DFT results

- Al2GaCo2Pt in Cmmm, no. 65: PET-OMat-S (machine-learned potential) bulk modulus B 173 GPa
- scandium(III) nitride (ScN) in Fm-3m, no. 225, using the InN cell parameters: WC bulk modulus B 126 GPa; vs experimental value: ScN (Fm-3m): bulk modulus = 221 GPa (powder, synchrotron XRD in a diamond anvil cell to 53.9 GPa)
- Al2CuCo in R3m, no. 160: PET-OMat-S (machine-learned potential) bulk modulus B 115 GPa
- Al in Fm-3m, started as I4/mmm: PBE bulk modulus B 79 GPa; vs experimental value: bulk modulus = 70 GPa (typical value)